Computed values

formula	symmetry	theory	remark	result	observed
TiMo₄	R3̄m	HSE06	-	density of states N(E) averaged over approximately EF ± 0.2 eV 0.403 states/eV per atom	-
TiNi5Sb	P4/mmm	WC	-	heat of formation -0.23 eV/atom	-
CuZnGaSe₃	Cm	r2SCAN	without LO-TO splitting	highest-frequency Γ mode without LO–TO splitting 263 cm-1	-
ScSbO4	I41/a	r²SCAN+D3(BJ)	without LO-TO splitting	highest-frequency Γ mode without LO–TO splitting 761 cm-1	-
CaZnPN	P4/nmm	HSE06	-	density of states N(E) averaged over approximately EF ± 0.2 eV 0.083 states/eV per atom	-
Ta₄C₃O	Pm3̄m	TPSS	-	density of states N(E) averaged over approximately EF ± 0.4 eV 0.390 states/eV per atom	-
PbTe	P63/mmc	LAK	-	mean atomic volume 38.0 Å³/atom	PbTe (Fm-3m): volume 33.73 Å³/atom (diffraction)
HfPd₃	Pm3̄m	LDA	-	density of states N(E) averaged over approximately EF ± 0.2 eV 0.274 states/eV per atom; mean Fermi speed 2.868 10⁵ m/s	-